Computed values

Fe4TaCa (F-43m)
functional: rev-vdW-DF2
remark: doubtful: it includes the strain energy of another functional's geometry
E_form: 0.09 eV per atom

Al2InBSb4 (R3m)
functional: PBEsol
remark: doubtful: it includes the strain energy of another functional's geometry
E_form: 0.19 eV per atom

RuNiCoSi6 (Imm2)
functional: r2SCAN
remark: doubtful: it includes the strain energy of another functional's geometry
E_form: -0.38 eV per atom

Ga2GeSiO7 (Cm)
functional: MACE-MPA-0 (machine-learned potential)
E_form: -2.17 eV per atom

ThNi2Ge2 (P4/nmm)
functional: PBEsol
E_form: -0.79 eV per atom

CdAuLu6 (Pm-3)
functional: PET-MAD-S 1.6 (machine-learned potential)
E_form: -0.19 eV per atom

Ru5Eu2Ge9 (I4/mmm)
functional: PBE+U
E_form: -0.15 eV per atom

SnAlZr4 (P-6m2)
functional: rSCAN
remark: doubtful: it includes the strain energy of another functional's geometry
E_form: -0.47 eV per atom

HfPbO3 (P4mm)
functional: PBE
E_form: -2.61 eV per atom

InCuAgNi3 (P-6m2)
functional: PBEsol
E_form: 0.14 eV per atom

Ti2NbHfO8 (Pmmm)
functional: r2SCAN
E_form: -3.34 eV per atom

fluorite-type LaH2 (Fm-3m)
functional: LDA
E_form: -0.75 eV per atom
observed: formation enthalpy = -208 kJ/mol (roughly)